Computed values

Q: What does r²SCAN give for ZrTaN (P4/nmm)?
A: The volume is 14.5 A^3/atom.

Task: estimate the r²SCAN result for GaPO4 (C2).
Answer: volume 17.1 A^3/atom
As measured, GaPO4 (P3121) has a volume of 12.74 Å³/atom (293 K, diffraction).

Q: What does r²SCAN give for ordered In0.75Al0.25N (Pmn21)?
A: The volume is 14.1 A^3/atom.

Q: What does r2SCAN+rVV10 give for CsScI3 (P63/mmc)?
A: The volume is 39.5 A^3/atom.

Task: estimate the r2SCAN+U result for Li2CaSiO4 (I-42m).
Answer: volume 10.2 A^3/atom
Experiment gives it a volume of 10.33 Å³/atom (diffraction).

Task: estimate the HSE result for CuBe2AlSe4 (P2221).
Answer: volume 19.4 A^3/atom

Q: What does r²SCAN give for Ca3La3Sb4 (Amm2)?
A: The volume is 32.4 A^3/atom.

Q: What does r2SCAN+rVV10 give for RbAlSb2 (P42/mnm)?
A: The volume is 34.5 A^3/atom.